Simulation summary

[GW (G₀W₀@r²SCAN)] delafossite AgInO₂ (space group R-3m), uniaxial [1-100] strain of +2.4%, laterally clamped: calculated smallest valence-to-conduction band gap at the same k-point = 2.414 eV; vs measured: unstrained AgInO2 (3-layer polytype, R-3m): smallest direct gap = 3.0 eV (powder, diffuse reflectance)
[r²SCAN] Ta₃Ti₅ (space group P4/mmm): atomic volume = 17.4 Å³ per atom